First-principles data

Compound	Space group	Case	Method	Remark	Result	expt.
ScInAl2As4	P3m1	(0001) biaxial strain, ε = +0.75%	PET-OMAD-S (machine-learned potential)	-	ΔE vs. the undeformed cell 0.890 meV per atom; average in-plane normal stress (+ tensile, − compressive) 0.744 GPa	-
ordered ZnSe0.5S0.5	P3m1	-	PBE	-	electron effective mass m* 0.13 m_0	-
H2FeO2	-	sheet, under an in-plane biaxial strain of -0.5%	r²SCAN	without LO-TO splitting	highest optical phonon frequency at Γ 3841 cm^-1	-
BaB2ZrO6	R-3	(0001) biaxial strain, ε = -1%	PET-MAD-S 1.6 (machine-learned potential)	-	average volume per atom 13.1 A^3/atom	unstrained BaB2ZrO6 (R3c): volume 13.07 Å³/atom (diffraction)